{"formula": "tetragonal Li5Na3Si2O8", "sg": "I41", "xc": "DFT-r2SCAN", "mean atomic volume [Å^3/atom]": 10.6}
{"formula": "orthorhombic RhBiS", "sg": "Pca21", "case": "temperature: 300", "xc": "Boltzmann equation in PBEsol", "isotropic average of κ_ph at T = 300 K from the Peierls-Boltzmann equation at the PBEsol level [W/mK]": 16.58}
{"formula": "AgZn2GaSe4", "sg": "I-4", "xc": "DFT-r2SCAN", "ε_static (polaron model input)": 10.2}
{"formula": "Hg(IO3)2", "sg": "P21/c", "xc": "r2SCAN+D4", "mean atomic volume [Å^3/atom]": 14.7, "expt.": "Hg(IO3)2 (P21): volume 15.72 Å³/atom (diffraction)"}
{"formula": "ilmenite-type ZnSiO3", "sg": "R-3", "xc": "a calculation of effective masses (r2SCAN on HSE06's structure, without spin-orbit coupling)", "average hole effective mass [mₑ]": 3.37, "electron density-of-states effective mass [mₑ]": 0.37, "minimum directional electron effective mass [mₑ]": 0.32, "effective electron mass m_n* in the direction of largest mass [mₑ]": 0.41, "energy separation to the next conduction band at the CBM [eV]": 3.27, "hole density-of-states effective mass [mₑ]": 12.86}
{"formula": "NaCaLaTe3", "sg": "Imm2", "xc": "G0W0@r2SCAN", "minimum direct G0W0 band gap (r2SCAN starting point) [eV]": 2.92, "energy of the minimum direct gap above E_g in r²SCAN-based G₀W₀ [eV]": 0.41}
{"formula": "orthorhombic CuNaO2", "sg": "Pnma", "case": "temperature: 300", "xc": "DFT-PBEsol", "proportion of heat-carrying phonon scattering caused by 4-phonon interactions at 300 K (Peierls-Boltzmann equation, DFT-PBEsol) [%]": 14, "mean free path at which the normalised cumulative κ_ph reaches 0.5 at 300 K in PBEsol BTE calculations [nm]": 12.3}
{"formula": "orthorhombic ZrCl4", "sg": "Cmmm", "xc": "r2SCAN+D4", "static relative permittivity": 13.7}
{"formula": "Na2PbTeO6", "sg": "R-3", "xc": "DFT-HSE06", "formation energy from the elements [eV per atom]": -1.18}
{"formula": "LiHg2AsI2", "sg": "I-42d", "xc": "r2SCAN+rVV10", "density [g/cm³]": 6.34, "E_compound − E_competing phases [meV atom⁻¹]": 9, "cohesive energy per atom [eV per atom]": 2.07}
{"formula": "orthorhombic BiZn4K4P3", "sg": "Pmm2", "xc": "HSE06 with spin-orbit coupling", "conduction-band-edge spin splitting calculated with HSE06 [meV]": 0.000, "Rashba spin-orbit coupling parameter at the bottom of the conduction band in HSE06 [eV Å]": 0.29, "fraction of the CBM spin texture along a single axis (HSE06) [%]": 99, "overall uniaxial spin fraction at the conduction band minimum in HSE06 [%]": 99}
{"formula": "orthorhombic Ni3Rb2Se4", "sg": "Fmmm", "xc": "r2SCAN+rVV10", "m_e* [mₑ]": 1.05}